magnesium cadmium mercury sulfide MgCd3Hg2S6 [P3m1], +1.6% uniaxial strain along [11-20] / DFT (r2SCAN) / strain energy 0.934 meV atom⁻¹ / σ (uniaxial, tension positive) 0.744 GPa
KHF2 [R-3m] / DFT (PBEsol) (remark: without LO-TO splitting) / highest Γ-point phonon frequency 1580 1/cm; vs experimental value: KHF2 (I4/mcm): highest zone-centre phonon 1450 cm⁻¹ (infrared absorption between 90 and 293 K)